Calculations on RuIrAs3S (P-1) with r2SCAN meta-GGA yield a volume of 17.0 Å^3/atom.

With r2SCAN meta-GGA, we obtain for NiTi5Sb3 (P63/mcm, #193) a volume of 17.3 Å^3/atom.

In experiments on CuTlS2 (I-42d), the volume is 21.87 Å³/atom (diffraction). With DFT (PBE), we obtain for CuTlS2 (Pna21, #33) a volume of 23.1 Å^3/atom.

With r2SCAN+rVV10, we obtain for SnTe2 (P-3m1, #164) a volume of 30.8 Å^3/atom.

Calculations on ThSr2F8 (I4/mmm, #139) (spin-paired calculation) with r2SCAN+rVV10 yield a volume of 17.3 Å^3/atom.

With DFT (PBE), we obtain for K2SiH6 (Fm-3m) a volume of 13.5 Å^3/atom.

With r2SCAN+rVV10, we obtain for Cs2VS3 (Cmcm) a volume of 29.9 Å^3/atom.

Calculations on SbOSeCl7 (P1, #1) with r2SCAN+D4 yield a volume of 26.9 Å^3/atom.

Calculations on Ni2LiF5 (P-1, #2) with DFT (PBE) yield a volume of 10.9 Å^3/atom.

In experiments on Li2MnO2 (P-3m1), the volume is 9.38 Å³/atom (diffraction). With r2SCAN meta-GGA, we obtain for Li2MnO2 (P-3m1) a volume of 9.1 Å^3/atom.

Calculations on CrCeO2N (Pnma, #62) with r2SCAN meta-GGA yield a volume of 11.3 Å^3/atom.

Measurements on CaZrO3 (Pm-3m) find a volume of 12.99 Å³/atom (diffraction). Calculations on CaZrO3 (R-3c) with HSE06 hybrid DFT yield a volume of 13.1 Å^3/atom.